Er2BiN2 (space group I4/mmm), on the lattice of Er2BiO2 by MGGAC → density of states within about 0.2 eV of the Fermi level 1.538 states/eV per atom, spin polarisation near the Fermi level -66.53 %, largest spin moment on one atom 2.998 μB
Zn5SSe2Te2 (space group R3m, No. 160) by PET-OMAD-S+D3(BJ) (machine-learned potential) → shear modulus (Hill average) 26.17 GPa, Young's modulus (Hill average) 68.96 GPa, elastic constant C11 105.0 GPa, elastic constant C12 43.78 GPa, elastic constant C13 38.69 GPa, elastic constant C33 115.3 GPa
CaAgBi (space group P63mc, No. 186) by PET-OMat-S (machine-learned potential) → lowest optical phonon at the zone centre (negative if imaginary) 52.00 cm⁻¹
Zr3N2 (space group R-3m, No. 166), +2.4% [1-100] uniaxial strain by HSE06 hybrid DFT → theoretical band gap 0.0 eV
HfOsP (space group P-62m, No. 189) by HSEsol → theoretical band gap 0.0 eV; vs experimental value: band gap = 0 eV (a metal, no gap)
Sr2PdPtO6 (space group P312, No. 149) by GGA-PBEsol → volume 15 Å³/atom
Cu2GaAlO4 (space group Pnnm, No. 58) by PET-OMAD-S (machine-learned potential) → bulk modulus 171 GPa
Ta6PtSn (space group Pm-3, No. 200) by GGA-PBEsol (remark: doubtful: the average over energy may be far from the value at the Fermi level itself, and can even change the other way) → density of states within about 0.2 eV of the Fermi level 1.377 states/eV per atom
RuPtGa2 (space group Fm-3m, No. 225) by GGA-PBEsol → phonon-limited resistivity at 300 K 13 μΩ cm
LaAuAl3 (space group I4mm) by r2SCAN+rVV10 → formation energy -0.7 eV/atom
ScHgGaAl (space group Pmmm, No. 47) by r2SCAN meta-GGA → volume 18 Å³/atom
AuAg2 (space group C2/m), -2.25% biaxial strain in the (001) plane, other dimensions held by r2SCAN meta-GGA → lowest optical phonon at the zone centre (negative if imaginary) 51.74 cm⁻¹
Mo2VSi3 (space group Amm2, No. 38) by r2SCAN meta-GGA → volume 14 Å³/atom
TiAg2 (space group P4/nmm) by SevenNet-l3i5 (machine-learned potential) → bulk modulus 102 GPa
Sc6In3PN2 (space group C2/m) by GGA-PBEsol (remark: without LO-TO splitting) → highest zone-center phonon frequency 456 cm-1
GaSc3AlN5 (space group P1, No. 1) by PET-MAD-S 1.6 (machine-learned potential) → shear modulus (Hill average) 57.09 GPa, Young's modulus (Hill average) 153.0 GPa, highest zone-centre vibration of the computed cell 670.8 cm⁻¹, energy of mixing from GaAl4N5 and GaSc4N5 in the I-4 structure 28.14 meV/atom, Poisson's ratio (Hill average) 0.340, longitudinal speed of sound in a polycrystal 7.801 km/s